First-principles data

Compound  Space group  Case  Method  Calculated band gap [eV]  measured
NbSBr  R3m  -  DD-r²SCANH with spin-orbit coupling  1.07  -
CsBaP₇  P2₁/m  -  HSE  2.27  -
LuAgF₄  P2₁/m  -  HSE  4.42  -
Cs₂NaAgBr₆  I4/m  -  HSE  0.55  -
WNi  I41/amd  -  r²SCAN  0.00  -
SiONH  P3₂  -  HSE  6.55  -
Ni2FeSbO6  R3  -  r²SCAN+U  2.52  -
Li₂MgS₂  P6₃mc  -  DD-RSH-CAM  5.74  -
IrVO₄  Cc  -  HSE  0.94  -
RbNi(SeH)Se  Cmce  -  DD-r²SCANH with spin-orbit coupling  2.12  -
ZnCN₂  R3̄m  -  HSE  3.48  ZnCN2 (I-42d): band gap 4.32 eV (indirect gap)
Li₃TlCl₆  R3  -  r²SCANh  3.52  -
Hf₂WRe₃  Ama2  -  r²SCAN  0.00  -
NaOH  Pbcm  -  r²SCAN+rVV10  4.34  -
Mn₃Pd₂O₈  C2/m  -  GGA-PBE  0.39  -
BaZn₂F₆  P6₃/mcm  -  DD-r²SCANH with spin-orbit coupling  10.63  -
Cs2HfF6  P-3m1  -  HSE  9.37  -
B₂O₂S  R3  -  GGA-PBE  4.65  -
Rb₃K₅S₄  P4̄3m  -  r²SCAN  2.53  -
Cs₂KCuO₂  P4₂/mnm  -  HSE  2.52  -
Ti₃Tc  Fm3̄m  nonmagnetic calculation  r²SCAN  0.00  -
Cr₂HF₇  I4₁md  -  r²SCAN+U  3.17  -
LuYNi2  Pmc21  -  r²SCAN  0.00  -
Li₂Fe₃RuO₈  Cc  -  HSE  2.12  -
scheelite-type LiYbF₄  -  -  HSE  6.73  -
Al2SiO5  C2/c  -  GGA-PBE  5.56  Al2SiO5 (Pnma): band gap 9.1 eV (single crystal, XPS valence edge plus core-level electron energy loss onset)
K₂AuP  Cmcm  -  HSE  1.47  -
KBe₂H₅  C2  -  HSE  5.81  -
Mg₂AsI  R3̄m  -  GW (G₀W₀@r²SCAN)  1.82  -
PbBiO₂I  I4mm  -  HSE  2.58  PbBiO2I (alloy, I4/mmm): band gap 2.39 eV (optical absorption edge)
CdZn(OH)₄  Cc  -  r²SCAN+D4  2.61  -
Ti6AgAu  P4/mmm  no spin  r²SCAN  0.00  -